compound; space group; system; functional; remark; result; experiment
ordered W4.75Mo0.25Si; P4/mmm; -; r²SCAN; -; "density ρ 16.77 g/cm3; signed distance to the hull of all other phases (positive above) 2 meV per atom; E_coh per atom 7.42 eV atom⁻¹; N(E_F) 0.30 per eV per atom"; -
ordered K1.5Na0.5RuO4; C2/c; -; r²SCAN; -; volume per atom 16.5 Å^3/atom; -
Y2BiSe; P63/mmc; -; r²SCAN; -; "modulus of rigidity (G) 42 GPa; modulus of elasticity in tension 105 GPa"; -
FeInReO6; P-421m; -; r²SCAN; -; formation energy per atom -1.70 eV atom⁻¹; -
Cu2MgZrS4; I-4; -; r²SCAN; -; net magnetization 0.00 μB per atom; -
Sc2SnO5; C2/c; no spin; r²SCAN+rVV10; -; formation energy per atom -3.14 eV atom⁻¹; -
Mn2Pd3S6; Im-3m; -; r²SCAN; -; "density ρ 4.44 g/cm3; E_coh per atom 3.93 eV atom⁻¹; N(E_F) 0.185 per eV per atom"; -
Be13Si3B6C2; P-4m2; (104) slab; r²SCAN; may be polar; surface energy per unit area 1.40 J m⁻²; -
VO2F; P31; -; r²SCAN; -; volume per atom 12.0 Å^3/atom; -
Li2Mg2Rh2B; I4/mmm; -; r²SCAN; -; net magnetization 0.00 μB per atom; -
SiSb4; P-3m1; -; r²SCAN+rVV10; -; volume per atom 28.7 Å^3/atom; -
Mg3(BO3)2; Pnnm; -; r²SCAN; -; formation energy per atom -2.88 eV atom⁻¹; -
Cu2Cr2GeO6; C2/m; -; r²SCAN+U; -; "maximum on-site magnetic moment 2.41 μB; magnetization 0.00 T; FM stabilisation energy against the most favourable competing order -24 meV per magnetic atom"; -
CoNi2; Pnma; -; r²SCAN; -; volume per atom 10.6 Å^3/atom; -
La2YCuO5; P21/m; -; r²SCAN; -; formation energy per atom -3.10 eV atom⁻¹; -
MgBeSe2; Pna21; -; r²SCAN+rVV10; -; calculated direct gap E_g^dir 3.82 eV; -
SrCaAgF5; Pnma; -; r²SCAN; -; volume per atom 14.3 Å^3/atom; -
CaCl2; Fm-3m; -; r²SCAN; -; volume per atom 25.1 Å^3/atom; CaCl2 (Pnnm): volume = 28.09 Å³/atom (diffraction)
Bi2Sn2Te5; P-3m1; -; r²SCAN+rVV10; -; net magnetization 0.00 μB per atom; -
Fe2Pd; I4/mmm; -; r²SCAN; -; volume per atom 13.2 Å^3/atom; -
LaTh3Cr8Si8; P4/mmm; -; GGA-PBEsol; -; volume per atom 16.9 Å^3/atom; -
Ti5CrB9; Cmcm; -; r²SCAN; -; net magnetization 0.00 μB per atom; -
BaTmCuFeO5; P4mm; -; r²SCAN+U; -; volume per atom 12.7 Å^3/atom; -
Fe2PdSb6; P21/c; -; r²SCAN; -; formation energy per atom -0.07 eV atom⁻¹; -
MgHfIrAl; F-43m; -; HSE; -; calculated E_gap 1.53 eV; -
InNb3O6; P-421m; -; r²SCAN; -; "density ρ 6.03 g/cm3; signed distance to the hull of all other phases (positive above) 71 meV per atom; E_coh per atom 6.32 eV atom⁻¹; N(E_F) 0.31 per eV per atom"; -
BaY2WTe6; P21/m; -; r²SCAN; -; "density ρ 5.94 g/cm3; signed distance to the hull of all other phases (positive above) 91 meV per atom; E_coh per atom 4.43 eV atom⁻¹; N(E_F) 0.24 per eV per atom"; -
RaFe2O3(OH)2·9H2O; P-1; -; r²SCAN+U+rVV10; -; net magnetization 0.00 μB per atom; -
B3O3N; Pmc21; -; r²SCAN; -; "modulus of rigidity (G) 211 GPa; modulus of elasticity in tension 494 GPa"; -
LiTi2VN4; R-3m; double counting: following, kelvin: 600; PBEsol+DMFT at 600 K, paramagnetic; -; "DMFT gap in the paramagnetic phase 0.0 eV; m*/m_band (DMFT) 1.60; DMFT electronic specific heat coefficient per formula unit 5.6 mJ/(mol K²); largest PM-state long-lived site magnetic moment along one axis calculated with DMFT 0.50 μB; largest single-axis instantaneous local moment from dynamical mean-field theory 1.82 μB"; -
LiMoO2; I41/amd; -; r²SCAN+U; -; "energy gain of the lowest magnetic state found (collinear or noncollinear) over the trial's own order 0.0 meV per magnetic atom; energy lowering due to spin noncollinearity with the structure frozen 13.3 meV per magnetic atom; stabilisation energy of non-collinear magnetic order with respect to the lowest-energy collinear order 0.0 meV per magnetic atom; energy gain of noncoplanar order over the lowest coplanar or collinear state 0.0 meV per magnetic atom; E_FM − E_min (minimum over collinear and non-collinear orders) 235 meV per magnetic atom; net magnetization μ₀M with unconstrained spin directions 0.00 T"; -
Sr2Nb5O9; P4/mmm; -; r²SCAN; -; "modulus of rigidity (G) 109 GPa; modulus of elasticity in tension 277 GPa"; -